{"formula": "cubic strontium fluoride", "sg": "Fm-3m, #225", "case": "under 2 GPa pressure", "xc": "HSE06", "calculated energy gap [eV]": 8.99}
{"formula": "BaHgGeSe4", "sg": "Ama2, #40", "case": "[001]–[010] shear strain: +5.4%", "xc": "HSE06@PBE", "calculated energy gap [eV]": 2.20, "lab value": "unstrained BaHgGeSe4 (Ama2): optical gap 2.49 eV (at an unstated temperature)"}
{"formula": "LiNO3 (lithium nitrate)", "sg": "R-3c, #167", "case": "uniaxial strain ε = +2.25% along [11-20]", "xc": "GGA-PBEsol", "calculated energy gap [eV]": 3.02}
{"formula": "CuSn2ZnO4", "sg": "P4mm, #99", "xc": "r2SCAN+rVV10", "calculated energy gap [eV]": 0.00}